| compound | symmetry | case | theory | remark | computed band gap [eV] | experimental value |
|---|---|---|---|---|---|---|
| LiCa2RuO6 | I4/m | +1.6% uniaxial strain along [110], other dimensions held | HSE06 hybrid DFT | doubtful: the cells may differ in a second way, such as a distortion that only some of them made, so their differences needn't come from the stated change | 0.59 | - |
| Ca2Rh2Zn | Immm | - | PBEsol+DMFT | - | 0.00 | - |
| CuGaMg2Se4 | I-4 | P = 4 GPa | MS-B86bl | - | 1.54 | - |
| Sc3GaAl4N8 | Cm | -2% biaxial strain in the (010) plane | r2SCAN meta-GGA | - | 3.67 | - |
| C4H5N3Se | P-1 | at the lattice parameters of C4H5N3S | rVV10 | - | 3.06 | - |
| WRe2S2Se4 | Cm | - | HSE06+D3(BJ) | - | 0.71 | - |
| FeIr6Cu | P4/mmm | -3.6% uniaxial strain along [110] | LAK | - | 0.00 | - |
| MgO16P4Pb2Zn | C2/m | - | HSE06 hybrid DFT | - | 2.69 | - |
| PtCoNi14 | Amm2 | - | HSE06 hybrid DFT | - | 0.00 | - |
| F5FeRb2 | P4/mmm | uniaxial [001] strain of -1.5% | HSE06 hybrid DFT | doubtful: two programs disagree under PBEsol | 4.84 | - |
| CaHfN2O8 | P-3 | at the lattice parameters of SrHfN2O8 | HSE06 hybrid DFT | - | 5.67 | - |
| Ca2CdCo3 | R-3m | - | PBEsol+DMFT | - | 0.00 | - |
| Fe4HfPt | F-43m | all spins aligned parallel | DFT-LDA | - | 0.00 | - |
| RuTa3W2 | Cmmm | - | optB88-vdW | - | 0.00 | - |
| F2Mn2OSe2Sr2 | I4/mmm | magnetic moments reversed on every other (101) plane | DFT (PBEsol) | doubtful: the gap is so narrow that the bands may be crossed or inverted | 0.14 | - |
| HfZrPt12In2 | I4/mmm | +4.5% biaxial strain in the (110) plane | HSE12s | - | 0.00 | - |
| CuNi5Mn2 | I4/mmm | - | PBEsol+DMFT | - | 0.00 | - |
| high cristobalite (silica) | - | uniaxial [111] strain of +4.5% | GLLB-SC | - | 9.57 | unstrained SiO2 (quartz, P3121): band gap 9.0 eV (approximate) |
| CoSeS | Pmn21 | no spin | optB86b-vdW | - | 0.00 | - |
| CMoNTa | P3m1 | - | OFR2 | - | 0.00 | - |
| PbSeSnTe | P4mm | uniaxial [001] strain of +3% | optPBE-vdW | - | 0.21 | - |
| NNa9Te3 | Pm-3m | - | DFT (PBEsol) | - | 0.72 | - |
| AlAu3Pb4Sr2 | P-4m2 | at the lattice parameters of Sr2Au3AlGe4 | rSCAN | - | 0.00 | - |
| Mg4Pt3In | P4/mmm | - | vdW-DF-cx | - | 0.00 | - |
| orthorhombic molybdenum trioxide | - | - | HSE06 hybrid DFT | - | 3.21 | band gap 3.2 eV (orthorhombic alpha-MoO3) |
| CrP2Se6 | R3 | - | TM | - | 0.00 | - |
| Ba4LiNb3O12 | Im-3m | - | evGW@r2SCAN | - | 4.66 | - |
| germanium diselenide (GeSe2) | P63/mmc | - | HSEsol | - | 0.00 | GeSe2 (amorphous): optical gap 2.2 eV (optical absorption) |
| tantalum pentoxide (Ta2O5) | C2/m | P = 12 GPa | TM | - | 2.28 | Ta2O5 (phase not stated) at ambient pressure: band gap 3.9 eV |
| B2O6PtSr | R-3 | biaxially strained by -3.6% in the (0001) plane, cell otherwise fixed | HSE06 hybrid DFT | - | 4.36 | - |
| Pt2Se7TeZr2 | P3m1 | - | HSE06 hybrid DFT | - | 0.00 | - |
| NiRu2Ti | P4/mmm | at the lattice parameters of WRu2Ni | WC | - | 0.00 | - |